PET-MAD-S 1.6 (machine-learned potential) predicts that the point defect Sc_Zr in Zr₂WTiTe₈ (P-1, #2) (1 out of 6) (remark: doubtful: it includes the strain energy of another functional's geometry) has a substitution energy of -0.3 eV.

GGA-PBEsol gives the point defect Mo_Cu in delafossite CuInO₂ (R-3m, #166) (1 out of 7) a substitution energy of 2.6 eV.

HSE predicts that Co2Pt3Cu (P4/mmm) has a density of states within about 0.2 eV of the Fermi energy of 0.407 states/eV per atom, a spin polarization ratio near the Fermi energy of -40.79 % and a maximum local spin moment of 2.438 μB.

optPBE-vdW gives ordered Hf₀.₇₅Ti₀.₂₅Se₂ (P-3m1, #164) an alloy formation enthalpy from the P-3m1 parent compounds HfSe₂ and TiSe₂ of 10.93 meV atom⁻¹.

HSE predicts that LiH3N3C3O3Cl (R3m) has a unit-cell edge length a of 7.714 Å and a lattice parameter c of 10.04 Å. Measurements on LiH3N3C3O3Cl (R3m) find a = 7.708, c = 9.448 Å (298 K, diffraction).

r²SCAN predicts that a film, in (100) orientation, of PtSnSe (t ≈ 9 Å, outermost Sn atoms replaced with Ge) has a conduction band minimum below the vacuum level of 4.8 eV.

r²SCAN+D3(BJ)-ATM gives the point defect Lu_Ba in Ba₂RuN₂ (I4/mmm, #139) (1 out of 10) a substitution energy of -0.5 eV.

r²SCAN predicts that VNi₄Ga (P-1, #2) has a V/N of 11 A^3/atom.

SG4 gives a film, in (11-20) orientation, of W₂C (thickness ≈ 10 Å) a density of states within about 0.2 eV of the Fermi energy of 0.613 states/eV per atom.

r²SCAN predicts that the point defect v_Ga (q = 0) in Mg₃GaAlN₄ (Cc, #9) (36-atom supercell, referenced to the pure elements) has an E_f of 5.5 eV.

r²SCAN+D3(BJ)-ATM predicts that the point defect Va_V (q = 0) in MgVO₂ (C2/m, #12) (32-atom supercell, referenced to the pure elements) has an E_f of 0.5 eV.

r²SCAN gives the Co₄Zn (110) surface (I4/m, #87) (d_slab = 7.8 Å) a net magnetization of 1.5 μB per atom.

HSE predicts that the NbRhNi (100) surface (Amm2, #38) (d_slab = 9.6 Å) has a calculated energy gap of 0.0 eV.

CAM-B3LYP predicts that the point defect Te_Se (site 2 of 2) in ZrSe₂ (P6₃mc, #186) (1 out of 16) has a calculated largest energy gap near the Fermi level of 3.436 eV and a calculated HOMO-LUMO energy gap ΔE_HL of 3.436 eV. As measured, undoped ZrSe2 (P-3m1) has a band gap of 1.12 eV (single crystal, optical absorption).

r²SCAN+D3(BJ)-ATM gives MgVN₂ (R-3m, #166) a net magnetization of 0.2 μB per atom.

HSE predicts that a neutral W vacancy in Zr2WTi2C5 (R3m) (40-atom cell, from the pure elements) (remark: doubtful: it includes the strain energy of another functional's geometry) has an E_f of 4.9 eV.

GGA-PBEsol gives a neutral Al-on-Co antisite (next to 8 Co and 4 Nb) in TiNbCo5Al (P4/mmm) (32-atom cell, from the pure elements) an E_f of -0.8 eV.

r²SCAN gives the point defect Mo_Mn (site 1 of 2) in WMn₂ (P6₃/mmc, #194) (1 out of 24) a density of states within about 0.4 eV of the Fermi energy of 1.226 states/eV per atom.

r²SCAN predicts that the HgZn₂S₃ (010) surface (Fdd2, #43) (d_slab = 17.6 Å) has a surface energy of 0.4 J m⁻².

r²SCAN gives the point defect S_Br (site 3 of 6) in RbGaBr₆ (P1, #1) (1 out of 18) (remark: doubtful: it includes the strain energy of another functional's geometry) a substitution energy of 2.4 eV.

HSE predicts that the SrMgTiPt₂ (100) surface (I-4m2, #119) (d_slab = 4.3 Å) has a calculated energy gap of 0.0 eV.

GGA-PBEsol gives KCl₂F (P4/mmm, #123) a calculated energy gap of 2.1 eV.

WC predicts that SrMg₆Al₂ (P4/mmm, #123) has a density of states within about 0.4 eV of the Fermi energy of 0.417 states/eV per atom.

GGA-PBEsol gives the RuNi₈ (100) surface (I4/mmm, #139) (d_slab = 11.2 Å) a surface energy of 2.6 J m⁻².